First-principles data

monoclinic Co2 Fe1 (C2/c) (+2.4% uniaxial strain along [010]) was studied in r²SCAN, where its density of states N(E) averaged over approximately E_F ± 0.2 eV equals 0.824 states/eV per atom, its spin polarization near the Fermi level equals -70.78 % and its highest spin magnetic moment among all atomic sites equals 2.827 μ_B.
trigonal Al2 O6 W1 (P-31m) (-1.2% biaxial strain in the (0001) plane) was studied in r2SCAN+D3(BJ)-ATM, where its energy relative to the unstrained structure equals 4.320 meV atom⁻¹ and its mean in-plane stress σ_∥ (positive = tensile) equals -6.319 GPa.
Within r²SCAN, tetragonal Hf1 In6 Sc4 Ti1 (I4/mmm) (+2.25% biaxial strain in the (001) plane, other dimensions held) (remark: without LO-TO splitting) is found to have a highest phonon wavenumber at q = 0 (without LO–TO splitting) of 227 cm-1.
orthorhombic trititanium tetranitride (Pnma) was studied in r²SCAN, where its D_calc equals 4.752 g/cm3, its average nearest-neighbor distance ⟨d_NN⟩ equals 1.977 Å, its a-axis lattice constant equals 9.332 Å, its lattice constant b equals 2.999 Å, its c-axis length equals 9.971 Å and its mean first-shell distance at the Ti site equals 2.109 Å.
Within GGA-PBEsol, tetragonal Nb1 Ru1 Zn2 (P4/mmm) is found to have an out-of-plane (c-axis) ρλ product of 12.03 10⁻¹⁶ Ω m².
monoclinic Ba1 Br2 Hg1 O2 Pb1 (Cm) was studied in SevenNet-l3i5 (machine-learned potential), where its formation enthalpy equals -1.48 eV per atom.
Within GGA-PBEsol, Li2SrTiO4 (I-42m) is found to have a softest optical mode frequency at q = 0 (negative if unstable) of 179.9 cm-1, an ε_∞ (isotropic average) of 3.721, a static refractive index n(0) averaged over directions of 1.929 and a signed birefringence (n_ε − n_ω) of 0.028.
Within HSE, cubic Ag1 In2 (Fm-3m) is found to have a softest optical mode frequency at q = 0 (negative if unstable) of 99.30 cm-1.
Within PET-OMAD-S (machine-learned potential), trigonal Hf1 N6 Nb3 Ti2 (P3m1) is found to have a formation enthalpy of -1.62 eV per atom.
CaSeO4 (Pmn21) was studied in HSE, where its average electron effective mass equals 0.56 mₑ.
Within r²SCAN, In3Al2N2P3 (R3m) (-1.2% uniaxial strain along [1-100]) is found to have an avg. transverse strain ε_T of 0.350 %.
orthorhombic Si3 Y2 (Imm2) was studied in MACE-MPA-0 (machine-learned potential), where its bulk modulus B_0 equals 77 GPa.
cubic Ba2 Cd1 H6 (Fm-3m) was studied in DD-RSH-CAM, where its computed E_g (direct) equals 3.053 eV.
Within vdW-DF3-opt1, cubic Au1 Cu4 La1 (F-43m) is found to have a density of states N(E) averaged over approximately E_F ± 0.2 eV of 0.489 states/eV per atom.
trigonal As2 Ba2 Sr1 (P-3m1) (+1.5% biaxial strain in the (0001) plane) was studied in AM05, where its energy relative to the unstrained structure equals 2.673 meV atom⁻¹ and its mean in-plane stress σ_∥ (positive = tensile) equals 0.817 GPa.
orthorhombic Ge1 Si1 Ta2 Zr2 (Imma) (+2% biaxial strain in the (001) plane) was studied in r²SCAN, where its density of states N(E) averaged over approximately E_F ± 0.4 eV equals 0.434 states/eV per atom, its energy relative to the unstrained structure equals 16.07 meV atom⁻¹ and its mean in-plane stress σ_∥ (positive = tensile) equals 6.671 GPa.
Within HISS, tetragonal Ge1 La1 Ni1 Sn2 (I4mm) is found to have a density of states N(E) averaged over approximately E_F ± 0.2 eV of 0.212 states/eV per atom.
Within r²SCAN, tetragonal Ni2 Si2 Y1 (I4/mmm) (-2% biaxial strain in the (110) plane) is found to have an a-axis lattice constant of 3.950 Å, a c-axis length of 9.301 Å, a D_calc of 6.010 g/cm3, an average nearest-neighbor distance ⟨d_NN⟩ of 2.417 Å, a smallest first-neighbour distance of nickel of 2.274 Å and a longest center-to-vertex distance in the Ni coordination polyhedron of 2.274 Å. When unstrained Ni2 Si2 Y1 (I4/mmm) is measured, a = 3.963, c = 9.544 Å (powder X-ray diffraction).
tetragonal Au1 Ta1 (P4/nmm) was studied in BEEF-vdW, where its computed energy band gap equals 0.00 eV.
AuSb (Cmcm) was studied in BEEF-vdW, where its softest optical mode frequency at q = 0 (negative if unstable) equals 48.69 cm-1.
Within HSE06+D3(BJ), monoclinic Bi1 Sb3 Se4 Te2 (Cm) is found to have a formation enthalpy of -0.26 eV per atom.
orthorhombic Hg2 In1 K1 Se4 (I222) was studied in AM05, where its average electron effective mass equals 0.28 mₑ.
tetragonal Hf1 O1 Se1 (P4/nmm) was studied in HSE, where its mean atomic volume equals 14.4 A^3/atom.
CsCl-type TiRu was studied in LDA, where its density of states N(E) averaged over approximately E_F ± 0.2 eV equals 0.264 states/eV per atom and its avg. Fermi velocity v_F equals 7.477 10⁵ m/s.
Within r²SCAN, rhombohedral Co1 F6 Fr1 (R-3) is found to have a net magnetization of 0.25 Bohr magnetons per atom.
Within GGA-PBEsol, tetragonal diindium pentatelluride (I4/m) (-4.5% biaxial strain in the (001) plane) (remark: without LO-TO splitting) is found to have a highest phonon wavenumber at q = 0 (without LO–TO splitting) of 191 cm-1.
chalcopyrite copper gallium disulfide (+1.5% biaxial strain in the (001) plane) was studied in HSE, where its mean atomic volume equals 19.2 A^3/atom. Measurements on unstrained CuGaS2 (I-42d) find a volume of 18.72 Å³/atom (diffraction).
Within GGA-PBEsol, tetragonal Au1 Ni2 Zn3 (P4/mmm) (on the lattice of Ni2AuCu3) is found to have a softest optical mode frequency at q = 0 (negative if unstable) of 94.83 cm-1.
Within r²SCAN, orthorhombic Cd3 S1 Se1 Te1 (Imm2) is found to have a computed energy band gap of 0.96 eV.
trigonal C1 V2 (P-3m1) (+2% uniaxial strain along [0001]) was studied in r²SCAN (remark: without LO-TO splitting), where its highest phonon wavenumber at q = 0 (without LO–TO splitting) equals 679 cm-1.
Within SOGGA, tetragonal Al1 Ca1 Y1 Zn1 (P4mm) is found to have a formation enthalpy of -0.28 eV per atom.
Within r²SCAN, LiNbO3-type MgTiO3 (R3c) (-1% biaxial strain in the (10-10) plane) (remark: without LO-TO splitting) is found to have a highest phonon wavenumber at q = 0 (without LO–TO splitting) of 804 cm-1. In experiments on unstrained MgTiO3 (R-3), the highest zone-centre phonon is 714 cm⁻¹ (powder, 293 K, Raman spectroscopy).